First-principles data

## BaCaZn2Ga2 (space group P-3m1)
r2SCAN results
electron-phonon resistivity at 300 K: 35 μΩ cm

## GaY$_{3}$N (space group Pm$\bar{3}$m, No. 221)
r2SCAN results
electron-phonon resistivity at 300 K: 27 μΩ cm

## TaZrSi (space group Fmmm, No. 69)
r2SCAN results
electron-phonon resistivity at 300 K: 27 μΩ cm

## SnTiScN (space group P6$_{3}$mc, No. 186)
PBEsol results
electron-phonon resistivity at 300 K: 18 μΩ cm

## Pd$_{3}$Si (space group C2/m, No. 12)
PBEsol results
electron-phonon resistivity at 300 K: 23 μΩ cm

## In$_{2}$Rh (space group I4/mcm, No. 140)
PBEsol results
electron-phonon resistivity at 300 K: 13 μΩ cm

## W2Mo (space group Fmmm)
PBEsol results
electron-phonon resistivity at 300 K: 6 μΩ cm

## ordered IrIn$_{0.5}$Ga$_{0.5}$ (space group P4/mmm, No. 123)
PBEsol results
electron-phonon resistivity at 300 K: 7 μΩ cm

## TiW$_{2}$ (space group Cmmm, No. 65)
r2SCAN results
electron-phonon resistivity at 300 K: 17 μΩ cm

## Ba3Sr (space group P4/mmm)
PBEsol results
electron-phonon resistivity at 300 K: 41 μΩ cm

## AlWMo$_{2}$ (space group Fm$\bar{3}$m, No. 225), at the lattice parameters of Ti$_{2}$WAl
r2SCAN results
electron-phonon resistivity at 300 K: 23 μΩ cm

## Zr$_{2}$CO (space group R$\bar{3}$m, No. 166)
r2SCAN results
electron-phonon resistivity at 300 K: 17 μΩ cm

## ordered W$_{0.8}$Mo$_{0.2}$C (space group P$\bar{6}$m2, No. 187)
r2SCAN results
electron-phonon resistivity at 300 K: 12 μΩ cm

## NiLaCa (space group I4mm, No. 107)
PBEsol results
electron-phonon resistivity at 300 K: 75 μΩ cm

## RuMo$_{2}$Nb$_{3}$ (space group P4/mmm, No. 123)
PBEsol results
electron-phonon resistivity at 300 K: 15 μΩ cm

## ordered ScSe$_{0.5}$Te$_{0.5}$ (space group R$\bar{3}$m, No. 166)
PBEsol results
electron-phonon resistivity at 300 K: 55 μΩ cm

## ordered Zr$_{0.5}$Hf$_{0.5}$Ir$_{3}$ (space group P4/mmm, No. 123)
PBEsol results
electron-phonon resistivity at 300 K: 11 μΩ cm

## RhIrBaC$_{2}$ (space group I$\bar{4}$m2, No. 119)
r2SCAN results
electron-phonon resistivity at 300 K: 32 μΩ cm

## AuAs (space group P-3m1)
r2SCAN results
electron-phonon resistivity at 300 K: 14 μΩ cm

## GaPdY$_{2}$ (space group Amm2, No. 38)
r2SCAN results
electron-phonon resistivity at 300 K: 96 μΩ cm

## AlScSi (space group I4/mmm, No. 139), at the lattice parameters of ScAlGe
PBEsol results
electron-phonon resistivity at 300 K: 24 μΩ cm

## WZrN (space group Imma, No. 74), at the lattice parameters of TiWN
PBEsol results
electron-phonon resistivity at 300 K: 16 μΩ cm

## AlB2-type YB2 (space group P6/mmm)
r2SCAN results
electron-phonon resistivity at 300 K: 14 μΩ cm
measured: resistivity 39 μΩ cm (300 K)

## PdCu (space group P3m1, No. 156), at the lattice parameters of RhPd
PBEsol results
electron-phonon resistivity at 300 K: 5 μΩ cm
measured: unstrained PdCu (Pm-3m): resistivity 5.48 μΩ cm (polycrystal, 295 K, resistometry)